First-principles data

## cubic perovskite strontium metasilicate
G0W0 with spin-orbit coupling results
calculated bandgap energy: 5.87 eV

## Ir$_{4}$MgBa$_{2}$Ge$_{4}$ [Cmcm, No. 63]
r2SCAN+rVV10 results
net magnetization: 0.00 μ_B/atom

## LuAsO4 [I41/amd]
hybrid DFT (HSE06) results
mean atomic volume: 12.7 Å^3/atom
measured: volume = 12.53 Å³/atom (diffraction)

## MnZnCl$_{4}$ [P2$_{1}$/c, No. 14]
r2SCAN+U+rVV10 results
largest atom-resolved magnetic moment: 4.45 μ_B
μ$_{0M}$: 0.00 T
energetic preference for ferromagnetism over the lowest-lying alternative ordering: -7 meV per magnetic atom